Simulation summary

[GAM] Heusler NbCo2Al, at 8 GPa: density of states within about 0.2 eV of the Fermi level = 0.248 states/eV per atom, mean Fermi velocity = 3.598 10⁵ m/s, spin polarisation near the Fermi level = 94.86 %, largest spin moment on one atom = 1.119 μB [observed: NbCo2Al (Fm-3m) at ambient pressure: ordered moment 0.67 μB (for Co)]